Calculated properties

fcc gold, biaxial ε_∥ = +1.5%, (111) plane / HSEsol / calculated E_gap 0.0 eV; vs experiment: unstrained Au (Fm-3m): band gap 0 eV (a metal, no gap)